optB88-vdW gives hexagonal W$_{2}$N$_{3}$ in P6$_{3}$/mmc, No. 194 (at 4.5 GPa) a density of states within about 0.2 eV of the Fermi level of 0.391 states/eV per atom. OFR2 gives tetragonal WHf$_{4}$N$_{4}$ in I4/m, No. 87 (+2.4% biaxial strain in the (100) plane) a density of states within about 0.2 eV of the Fermi level of 0.182 states/eV per atom. r²SCAN gives Pd6FeAl2 in Fmmm a volume of 14.4 Å³/atom. HSE06+BSE gives tetragonal BeCN$_{2}$ in I$\bar{4}$2d, No. 122 (+0.75% biaxial strain in the (001) plane) a binding energy of the lowest direct exciton of 1.071 eV, an energy of the lowest bright exciton of 5.013 eV and a refractive index at 589 nm with excitons of 1.974. PBEsol predicts that rhombohedral Sn$_{3}$GeSe$_{4}$ in R3m, No. 160 (-0.5% uniaxial strain along [0001]) has an energy relative to the unstrained cell of 0.071 meV/atom and a uniaxial stress, positive in tension of -0.154 GPa. r²SCAN predicts that orthorhombic Pt$_{4}$TiZr$_{2}$Si$_{4}$ in Immm, No. 71 (-2.4% uniaxial strain along [010]) has a computed band gap of 0.00 eV. r²SCAN predicts that orthorhombic Sc$_{4}$SiSe$_{3}$ in Cmmm, No. 65 has a density of states within about 0.2 eV of the Fermi level of 0.432 states/eV per atom, a shear modulus (Hill average) of 54.79 GPa, a Young's modulus (Hill average) of 134.8 GPa, a Poisson's ratio (Hill average) of 0.231, a longitudinal speed of sound in a polycrystal of 5.897 km/s and a transverse speed of sound in a polycrystal of 3.490 km/s. PBEsol predicts that tetragonal Al$_{8}$Ir in I4/mmm, No. 139 (-1.5% biaxial strain in the (110) plane) has a volume of 15.0 Å³/atom. HSE06 predicts that Rb2CaMgBi2 in P-4m2 has a lattice constant a of 5.198 Å, a lattice constant c of 8.767 Å, a density of 4.580 g/cm³ and a mean distance to the nearest neighbour of 3.392 Å. r2SCAN+SOC predicts that tetragonal Pt$_{4}$MgCa$_{2}$Ge$_{3}$ in P$\bar{4}$m2, No. 115 (-3% biaxial strain in the (110) plane, other dimensions held) has a density of states within about 0.2 eV of the Fermi level of 0.485 states/eV per atom. r²SCAN predicts that orthorhombic Al$_{3}$In$_{2}$As$_{3}$Sb$_{2}$ in Imm2, No. 44 (+1.5% biaxial strain in the (001) plane) has a volume of 27.9 Å³/atom. r²SCAN predicts that tetragonal PdFeLaSb$_{2}$ in P4/nmm, No. 129 has a density of states within about 0.2 eV of the Fermi level of 0.739 states/eV per atom. PBEsol predicts that trigonal Hg$_{3}$Mg$_{3}$Se$_{4}$Te$_{2}$ in P3m1, No. 156 has a density of 5.820 g/cm³, a mean distance to the nearest neighbour of 2.639 Å, a lattice constant a of 4.389 Å and a mean distance from the Hg site to its 4 nearest neighbours of 2.708 Å. SCAN gives L10 IrNb (+1% uniaxial strain along [001]) a volume of 15.5 Å³/atom. In experiments on unstrained IrNb (P4/mmm), the volume is 15.65 Å³/atom (diffraction). SCAN gives trigonal ZrMo$_{2}$S$_{3}$Te$_{3}$ in P3m1, No. 156 (remark: doubtful) a density of states within about 0.2 eV of the Fermi level of 0.345 states/eV per atom. HSEsol predicts that Sc4CAs2 in I4/mmm (on the lattice of Sc4CSb2) has a computed band gap of 0.00 eV.